{"formula": "LuAl3O6", "sg": "R3, #146", "xc": "PBE", "CBM effective mass [m_e]": 0.38}
{"formula": "double perovskite Cs2NaYCl6", "xc": "PET-OMat-S (machine-learned potential)", "cell volume per atom [Å³ per atom]": 32, "lab value": "volume 30.97 Å³/atom (diffraction)"}
{"formula": "MgCdSn2O6", "sg": "R3, #146", "case": "(0001) in-plane biaxial strain of -0.5%", "xc": "PBEsol+D3", "CBM effective mass [m_e]": 0.22}
{"formula": "CdHgZn2S4", "sg": "P3m1, #156", "xc": "PBEsol", "minimum optical phonon frequency ω_min at the Γ point (imaginary modes negative) [cm-1]": 29.06}
{"formula": "WAs", "sg": "I41md, #109", "case": "fixed TaAs cell", "xc": "PBE", "density of states N(E) averaged over approximately E_F ± 0.2 eV [states/eV per atom]": 0.680, "⟨v_F⟩ [10⁵ m/s]": 3.831}
{"formula": "Cd3Zn3C2Te2", "sg": "Cmm2, #35", "case": "(001) in-plane biaxial strain of +3.6%", "xc": "PBE", "remark": "doubtful", "density of states N(E) averaged over approximately E_F ± 0.2 eV [states/eV per atom]": 0.223}
{"formula": "ScIn3N4", "sg": "P3m1, #156", "case": "(0001) in-plane biaxial strain of +0.8%", "xc": "HSE06", "calculated band gap E_g [eV]": 1.6}
{"formula": "Pt2Ni2SiGe3", "sg": "Pm, #6", "case": "under uniaxial strain of +2.4% in the [010] direction", "xc": "PET-OMat-S (machine-learned potential)", "E_strain [meV/atom]": 1.600, "uniaxial stress (tension positive) [GPa]": 1.510}